Simulation summary

spinel CoCr2O4 (space group Fd-3m) by revPBE → volume per atom 10.7 Å³/atom; vs measured: volume 10.34 Å³/atom (diffraction)
Ce2O3 (space group P-3m1) by RPBE → volume per atom 16.0 Å³/atom; vs measured: Ce2O3 (P321): volume 15.80 Å³/atom (diffraction)
Nd10OSe14 (space group I41/acd, No. 142) by rev-vdW-DF2 → volume per atom 25.3 Å³/atom; vs measured: volume 25.10 Å³/atom (293 K, diffraction)
Ca12Al14O33 (space group I-4) by LDA → volume per atom 14.0 Å³/atom
wurtzite-stannite Cu2CdGeS4 (space group Pmn21) by HSE06 → volume per atom 20.1 Å³/atom; vs measured: volume 19.85 Å³/atom (diffraction)
spinel FeV2O4 by PBE+D3 (remark: D3 may have made this false) → volume per atom 10.4 Å³/atom; vs measured: volume 10.79 Å³/atom (diffraction)
PbCuAsS3 (space group Pmn21, No. 31) by B3LYP → volume per atom 25.9 Å³/atom; vs measured: volume 22.49 Å³/atom (diffraction)
GdFeO3 perovskite by LAK → volume per atom 11.8 Å³/atom; vs measured: volume 11.50 Å³/atom (diffraction)
LuAg2 (space group I4/mmm, No. 139) by vdW-DF2 → volume per atom 22.6 Å³/atom
BaSi2O5 (space group Pnma, No. 62) by HSE06+D3 → volume per atom 14.7 Å³/atom; vs measured: volume 15.05 Å³/atom (diffraction)
rock salt MnO by B3LYP → volume per atom 11.1 Å³/atom; vs measured: volume 10.99 Å³/atom (diffraction)
CsCl-type RhAl by BEEF-vdW → volume per atom 13.6 Å³/atom
enargite-type Cu3PS4 by PBE+D3 → volume per atom 16.8 Å³/atom; vs measured: volume 17.52 Å³/atom (diffraction)
LuN (space group Fm-3m) by optB86b-vdW → volume per atom 13.2 Å³/atom; vs measured: volume 13.53 Å³/atom (diffraction)
BaSm2ZnO5 (space group Pnma, No. 62) by HSEsol → volume per atom 14.2 Å³/atom; vs measured: volume 14.66 Å³/atom (diffraction)
antifluorite Rb2S (space group Fm-3m) by revPBE+D3 → volume per atom 38.9 Å³/atom; vs measured: volume 37.31 Å³/atom (diffraction)
BiMn2O5 (space group Pbam, No. 55) by LAK → volume per atom 12.1 Å³/atom; vs measured: volume 11.59 Å³/atom (diffraction)
HgSO4 (space group Pmn21, No. 31) by SCAN → volume per atom 12.8 Å³/atom; vs measured: volume 12.59 Å³/atom (diffraction)
Ag3VO4 (space group C2/c, No. 15) by vdW-DF2 → volume per atom 16.4 Å³/atom; vs measured: volume 14.58 Å³/atom (100 K, diffraction)
SiI4 (space group Pa-3, No. 205) by BEEF-vdW → volume per atom 51.7 Å³/atom; vs measured: volume 42.98 Å³/atom (diffraction)
ThO2 (space group Fm-3m) by PBE → volume per atom 14.8 Å³/atom; vs measured: volume 14.57 Å³/atom (diffraction)
Cs2AgF4 (space group Cmce, No. 64) by revPBE → volume per atom 24.8 Å³/atom; vs measured: Cs2AgF4 (I4/mmm): volume 21.27 Å³/atom (diffraction)
orthorhombic OsB2 by PBE → volume per atom 9.2 Å³/atom; vs measured: volume 9.14 Å³/atom (diffraction)
chalcopyrite CuGaSe2 by r²SCAN → volume per atom 21.8 Å³/atom; vs measured: volume 21.76 Å³/atom (293 K, diffraction)
α-P4S3 (space group Pnma, No. 62) by r²SCAN → volume per atom 27.1 Å³/atom; vs measured: volume 24.29 Å³/atom (diffraction)
Sr2YTaO6 (space group P21/c) by r2SCAN+D4 → volume per atom 14.0 Å³/atom; vs measured: volume 14.04 Å³/atom (293 K, diffraction)
Na2B8O13 (space group P21/c) by HSE06+D3 → volume per atom 10.3 Å³/atom; vs measured: volume 10.47 Å³/atom (diffraction)
Ni3TeO6 (space group R3, No. 146) by PBE → volume per atom 10.7 Å³/atom; vs measured: volume 10.34 Å³/atom (diffraction)
TlTaS3 (space group Pnma, No. 62) by PBEsol → volume per atom 22.4 Å³/atom; vs measured: volume 22.97 Å³/atom (diffraction)
A15 V3Ga by PBE → volume per atom 13.7 Å³/atom
CdI2-type FeI2 by r²SCAN → volume per atom 33.7 Å³/atom
β-SeCl4 by BEEF-vdW → volume per atom 30.4 Å³/atom; vs measured: volume 27.18 Å³/atom (diffraction)